Simulation summary

Task: estimate the PBE result for Cs5GdS4 (space group R3).
Answer: density ρ 2.98 g/cm3, decomposition energy (negative if stable) 119 meV atom⁻¹ and E_coh 3.19 eV atom⁻¹

Q: What does r²SCAN+rVV10 give for FeCN2 (space group P63/mmc)?
A: The max. atomic moment is 3.34 Bohr magnetons and the net magnetization is 0.00 T.

Task: estimate the PBEsol result for CoBeB (space group Pmn21).
Answer: formation energy per atom -0.11 eV atom⁻¹

Q: What does PBE give for Li2Sc3Pd3 (space group P4mm)?
A: The volume per atom is 18.2 Å³ per atom.

Task: estimate the r²SCAN+rVV10 result for Sn2P2S6 (space group P-1).
Answer: theoretical energy gap 2.23 eV

Q: What does HSE06 give for Na5ScO4 (space group Pmmn)?
A: The theoretical Eg (direct) is 4.19 eV.

Task: estimate the r2SCAN result for K3NiO2(O2)2 (space group P-1).
Answer: volume per atom 17.4 Å³ per atom

Task: estimate the r²SCAN+rVV10 result for Cs3Cr4O12 (space group R3).
Answer: formation energy per atom -2.05 eV atom⁻¹

Task: estimate the r2SCAN result for AgRhF6 (space group P-1).
Answer: density ρ 4.98 g/cm3, decomposition energy (negative if stable) -49 meV atom⁻¹ and E_coh 3.29 eV atom⁻¹

Q: What does r2SCAN give for CmHfTa3C5 (space group P21/m)?
A: The compression modulus is 260 GPa.

Task: estimate the r2SCAN result for LaAuO2 (space group Pbcm).
Answer: volume per atom 18.4 Å³ per atom

Task: estimate the r2SCAN result for antifluorite Li2Te (space group Fm-3m).
Answer: density ρ 3.40 g/cm3, decomposition energy (negative if stable) -254 meV atom⁻¹ and E_coh 3.00 eV atom⁻¹
In experiments on Li2Te (Fm-3m), the density is 3.39 g/cm³ (fluorite, X-ray) and the cohesive energy is 2.97 eV per atom (heats of formation).

Task: estimate the PBE result for LaFe4P12 (space group Im-3).
Answer: volume per atom 14.1 Å³ per atom
As measured, LaFe4P12 (Im-3) has a volume of 14.13 Å³/atom (diffraction).

Task: estimate the r²SCAN+rVV10 result for CmBO3 (space group Pna21).
Answer: formation energy per atom -3.18 eV atom⁻¹

Q: What does HSEsol give for SnGe2Se6 (space group Fdd2)?
A: The theoretical Eg (direct) is 2.54 eV, the theoretical band gap with SOC is 2.44 eV, the density ρ is 4.49 g/cm3 and the decomposition energy (negative if stable) is 14 meV atom⁻¹.

Q: What does r2SCAN give for UMn4Al8 (space group I4/mmm)?
A: The formation energy per atom is -0.31 eV atom⁻¹.

Q: What does r²SCANh give for chalcopyrite-type NaPN2?
A: The theoretical Eg (direct) is 6.25 eV and the density ρ is 3.19 g/cm3.

Task: estimate the PBE result for Fe3NiN (space group P4/mmm).
Answer: volume per atom 10.7 Å³ per atom

Q: What does PBE give for CaBe2F6 (space group C2/c)?
A: The net spin moment is 0.00 μB per atom.

Q: What does r²SCAN+U give for Sc2VF9 (space group Cmmm)?
A: The formation energy per atom is -3.90 eV atom⁻¹.

Q: What does PBEsol+DMFT at 600 K with a fixed double counting give for Co6Pt2H (space group P-3m1) (double counting: fixed, kelvin: 600)?
A: The DMFT magnetic-ion character of the band-edge states (lesser of the two edge values, 0 if there is no gap or a broad band defines it) is 0.0 % and the average long-lived magnetic moment of the Co atoms from DMFT is 0.9 Bohr magnetons.

Task: estimate the r2SCAN result for Gd2ZnGeO6 (space group P21/c).
Answer: modulus of rigidity (G) 78 GPa and E-modulus 205 GPa

Q: What does r2SCAN give for TaRhSb (space group Pnma)?
A: The net spin moment is 0.00 μB per atom.

Q: What does r2SCAN give for YbCuGe (space group P63/mmc)?
A: The compression modulus is 72 GPa.